Experimentally, AgI (P6mm) has a volume of 34.45 Å³/atom (diffraction).
Q: What does r²SCAN+rVV10 give for AgI in P3m1, #156?
A: The cell volume per atom is 31.5 Å³ per atom.